First-principles data

orthorhombic ordered AlP0.2As0.8 (Imm2, no. 44) by HSE06+D3(BJ) -> calculated smallest direct gap 2.107 eV
BaSr2Ti3O9 (P-3m1) by DFT-PBE -> shear modulus (Hill average) 107.1 GPa, Young's modulus (Hill average) 264.9 GPa, highest zone-centre vibration of the computed cell 762.9 cm⁻¹, Poisson's ratio (Hill average) 0.237, longitudinal speed of sound in a polycrystal 7.634 km/s, transverse speed of sound in a polycrystal 4.483 km/s
B1 lanthanum arsenide(110) slab, 15.3 Å film by PET-OMAD-S (machine-learned potential) -> surface energy 0.90 J/m²
monoclinic ordered Ge0.375Sn0.5Si0.125 (Cm, no. 8) by DFT-PBE -> mean distance from Si to its 4 nearest neighbours 2.637 Å, mean distance from Sn to its 4 nearest neighbours 2.739 Å
monoclinic TiTaS2Se2 (C2/m, no. 12), isolated sheet, 2 layers by DFT-PBE -> work function 5.20 eV
orthorhombic ordered VSe0.5S0.5 (Pmmn, no. 59) by SevenNet-0 (machine-learned potential) -> bulk modulus 96 GPa
monoclinic GaAlIn6As4Sb4 (Pm, no. 6) by PBEsol0 (remark: doubtful: it includes the strain energy of another functional's geometry) -> energy of mixing from In3GaAs2Sb2 and In3AlAs2Sb2 in the R3m structure 0.447 meV/atom
trigonal Zr3Nb2HfC3N3 (P31m, no. 157) by SevenNet-l3i5 (machine-learned potential) -> bulk modulus 273 GPa
hcp lithium by PET-MAD-S 1.6 (machine-learned potential) -> volume 21.1 Å³ per atom [experiment: volume = 21.34 Å³/atom (78 K, diffraction)]
InTe (R3m), sheet, 3 layers by PBE+D3(BJ) (remark: doubtful) -> mean electron effective mass 0.11 electron masses
trigonal HgCd2SeTe2(11-20) slab (P3m1, no. 156), 4.5 Å film by hybrid DFT (HSE06) -> calculated smallest direct gap 2.360 eV
rhombohedral CrAgSeTe(11-20) slab (R3m, no. 160), 6.5 Å film by DFT-PBEsol -> surface energy 0.30 J/m²
monoclinic Al4Ti (C2/m, no. 12) by DFT-PBE -> formation energy -0.19 eV per atom
orthorhombic ordered TaAs0.5P0.5(010) slab (Imm2, no. 44), 5.1 Å film by PET-OMAD-S (machine-learned potential) -> surface energy 2.73 J/m²
orthorhombic SnNiCu2(100) slab (Pmmn, no. 59), 4.3 Å film by DFT-PBEsol -> mean distance to the nearest neighbour 2.511 Å, distance between the film's outermost nuclei 2.658 Å, shortest distance between two atoms 2.473 Å
orthorhombic WGeSi(001) slab (Cmcm, no. 63), 7.0 Å film by DFT-PBE -> surface energy 1.84 J/m²
monoclinic PdTa2S6 (C2/m, no. 12) by PBE+D3(BJ) -> volume 18.7 Å³ per atom [experiment: volume = 19.25 Å³/atom (diffraction)]
orthorhombic MoW2Si6(001) slab (C222, no. 21), 19.8 Å film by DFT-PBEsol -> surface energy 2.25 J/m²
orthorhombic V3B4 (Immm, no. 71) by DFT (r2SCAN) (remark: doubtful: it includes the strain energy of another functional's geometry) -> formation energy -0.85 eV per atom [experiment: formation enthalpy = -486.6 kJ/mol (298 K)]
wurtzite InN (P63mc), (10-10) surface, 12.3 Å film by DFT (r2SCAN) -> electron affinity 4.87 eV [experiment: InN (P63mc): electron affinity = 5.8 eV]
α-NaAlO2 (R-3m), (11-20) surface, 5.7 Å film by DFT-PBEsol -> surface energy 1.37 J/m²
orthorhombic BiY3O4SeS (Amm2, no. 38) by TPSS -> mean electron effective mass 0.95 electron masses
CrMnO4 (P21/m) by DFT-PBEsol -> lattice constant a 4.626 Å, lattice constant b 2.871 Å, lattice constant c 9.119 Å, β of the conventional cell 91.42 °
corundum-type indium oxide, substitutional Hg on the In site, 1 in 12 by DFT-PBE -> substitution energy 4.57 eV